Calculated properties

- ZrAg2Si2 (I4/mmm), (001) surface: r2SCAN meta-GGA WF 3.72 eV
- Mg2Ru3O8 (#12): r2SCAN meta-GGA ρ_calc 5.63 g/cc, energy relative to competing phases 103 meV/atom, cohesive energy 5.10 eV per atom, density of states at the Fermi level 0.15 per eV per atom
- La5CuBi3 (P63/mcm): r2SCAN+rVV10 average volume per atom 31.1 Å³ per atom
- GaO (Imm2): an optimally tuned hybrid (PBE-based) tuned SR EXX fraction 37.1 %, spread of the WF selected for tuning 2.08 Å²
- NaCaLuF6 (#143): HSEsol net magnetic moment μ 0.00 Bohr magnetons per atom
- Zr3GaC (#63), interstitial H atom: r2SCAN meta-GGA binding energy of an extra hydrogen atom to the host lattice 1.04 eV, change in cell volume induced by one extra hydrogen atom 0.6 Å3, change in total magnetization of the cell upon insertion of one H atom 0.00 μB
- YCoO3 (Pnma), no spin: r2SCAN+rVV10 formation enthalpy -2.68 eV per atom
- Sc4In2O (#139): r2SCAN meta-GGA ρ_calc 4.93 g/cc, energy relative to competing phases 54 meV/atom, cohesive energy 4.65 eV per atom, density of states at the Fermi level 0.19 per eV per atom
- Ba2GeSe4 (#11): r2SCAN+rVV10 lowest formation energy of an AB + BA antisite defect pair 4.62 eV
- (1 0 0) half-Heusler HfCoBi surface, spin-unpolarized: r2SCAN meta-GGA surface energy σ 1.77 J/m^2
- Hf4InC3 (#194): r2SCAN meta-GGA K0 174 GPa
- (1 1 0) fluorite-type cobalt disilicide surface, spin-unpolarized: GGA-PBEsol WF 4.95 eV; vs experiment: CoSi2 (Fm-3m): work function 4.77 eV (photoemission in ultrahigh vacuum)